Computed values

At the r2SCAN+rVV10 level, YInTe2 (R-3m) shows a volume of 33 Å³/atom. According to r2SCAN+U, a (001)-oriented surface of triclinic V9SiO25 (P-1) (on: anion) has an adsorption energy of H on an anion of -3.12 eV. At the r2SCAN meta-GGA level, rhombohedral YGaS2 (R-3m) shows a volume of 24 Å³/atom. According to r2SCAN+rVV10, a (102)-oriented surface of tetragonal LiMgCdAlTe4 (I-4) has a surface energy of 0.5 J/m2. At the r2SCAN meta-GGA level, rhombohedral Hf11Ge2N10 (R-3m) shows a net magnetic moment of 0.0 μB/atom. According to r2SCAN meta-GGA, monoclinic K8Ba8PaNb7S32 (Pm) has a theoretical least direct gap of 2.26 eV and a theoretical band gap with spin-orbit coupling of 2.06 eV. At the r2SCAN+rVV10 level, alpha-CsCl (Pm-3m) shows a formation energy of -2.3 eV/atom. In the lab, CsCl (Pm-3m) shows a formation enthalpy of -443.1 kJ/mol (298.15 K, evaluated thermochemical data). According to r2SCAN meta-GGA, triclinic Cs5In(CN2)3 (P1) has a bulk modulus of 18 GPa. According to r2SCAN meta-GGA, rhombohedral Cu2MgAl3PS5 (R3m) has a formation energy of -0.9 eV/atom. At the r2SCAN meta-GGA level, tetragonal HfZr4Ge3 (I4/mcm) shows a volume of 19 Å³/atom. At the r2SCAN meta-GGA level, Na3OI (Pm-3m) shows a volume of 20 Å³/atom. According to r2SCAN+rVV10, Mg2TlSn2As5 (P-4) has a net magnetic moment of 0.0 μB/atom.